{"compound": "V2TaO6", "space_group": "Amm2, #38", "method": "r2SCAN+U", "ω_max [1/cm]": 825, "average phonon frequency [1/cm]": 382, "ΘD from the first moment of the phonon DOS [K]": 732, "largest frequency gap in the phonon band structure [1/cm]": 89, "vibrational zero-point energy [meV per atom]": 71.0, "cV(298 K) [J/g·K]": 0.441}
{"compound": "Ga2Se2S", "space_group": "I41md, #109", "system": "evaluated at temperature T = 600 K", "method": "r2SCAN+rVV10", "median free path of the heat carriers [nm]": 22, "median group speed of heat-conducting phonon modes [km/s]": 2.0, "median phonon lifetime (heat-carrying modes) [ps]": 9.2}
{"compound": "matlockite-type CaClF", "method": "r2SCAN", "wavenumber of the most intense infrared band [1/cm]": 252, "band strength A of the most intense IR absorption [km/mol]": 403, "infrared intensity sum [km/mol]": 851, "ωLO,max [1/cm]": 440}
{"compound": "AgTaO3", "space_group": "R3c", "method": "r2SCAN", "vibrational Helmholtz free energy at 50 K [meV per atom]": 53, "vibrational Helmholtz free energy at 100 K [meV per atom]": 50, "vibrational Helmholtz free energy at 200 K [meV per atom]": 35, "vibrational Helmholtz free energy at 298 K [meV per atom]": 12, "vibrational Helmholtz free energy at 600 K [meV per atom]": -98, "vibrational Helmholtz free energy at 1000 K [meV per atom]": -301}
{"compound": "WO3", "space_group": "Pbcm, #57", "system": "n-type carriers", "method": "r2SCAN + spin-orbit coupling", "(S²σ/τ)_max at T = 300 K [×10¹⁰ W/(m K² s)]": 11, "(S²σ/τ)_max at T = 600 K [×10¹⁰ W/(m K² s)]": 28, "(S²σ/τ)_max at T = 900 K [×10¹⁰ W/(m K² s)]": 50}
{"compound": "AlZnIrTi", "space_group": "F-43m, #216", "system": "evaluated at temperature T = 300 K", "method": "r2SCAN", "median free path of the heat carriers [nm]": 20, "median group speed of heat-conducting phonon modes [km/s]": 2.5, "median phonon lifetime (heat-carrying modes) [ps]": 7.6}
{"compound": "Ag2Nb4O11", "space_group": "R-3c", "method": "HSE06", "high-frequency dielectric constant": 5.77, "optical refractive index": 2.40, "birefringence Δn": 0.107, "optical reflectivity at photon energies below Eg": 0.170, "electronic polarisability [Å³ per formula unit]": 30.2}
{"compound": "CaAs2O6", "space_group": "P63/mcm, #193", "method": "r2SCAN", "ω_max [1/cm]": 787, "ωLO,max at Γ [1/cm]": 787, "average phonon frequency [1/cm]": 437, "ΘD from the first moment of the phonon DOS [K]": 839, "largest frequency gap in the phonon band structure [1/cm]": 12, "vibrational zero-point energy [meV per atom]": 81.3}
{"compound": "WZr3N6", "space_group": "Cmc21, #36", "system": "evaluated at temperature T = 300 K", "method": "r2SCAN", "cutoff frequency for 50% of the phonon heat transport in 100 nm grains [1/cm]": 75, "cutoff frequency for 90% of the phonon heat transport in 100 nm grains [1/cm]": 245}
{"compound": "pure-silica chabazite (SiO2)", "space_group": "R-3m", "method": "r2SCAN", "remark": "without LO-TO splitting", "ω_max(Γ) [1/cm]": 1232, "experiment": "SiO2 (rutile (stishovite), P42/mnm): highest zone-centre phonon = 967 cm⁻¹ (Raman scattering)"}
{"compound": "Mo2V2O11", "space_group": "R-3m, #166", "system": "n-type carriers", "method": "HSE06 + spin-orbit coupling", "Seebeck coefficient (1e+18 cm⁻³ doping, 300 K) [μV K⁻¹]": -519, "Seebeck coefficient (1e+19 cm⁻³ doping, 300 K) [μV K⁻¹]": -326, "Seebeck coefficient (1e+20 cm⁻³ doping, 300 K) [μV K⁻¹]": -159, "Seebeck coefficient (1e+21 cm⁻³ doping, 300 K) [μV K⁻¹]": -76}
{"compound": "CuY3GeSe7", "space_group": "P63, #173", "method": "HSE06 + spin-orbit coupling", "intrinsic electrical conductivity in the a direction divided by the relaxation time at 900 K [×10¹⁸ per Ω m s]": 2.5e-05, "undoped electrical conductivity over relaxation time along the c axis at 900 K [×10¹⁸ per Ω m s]": 4e-05}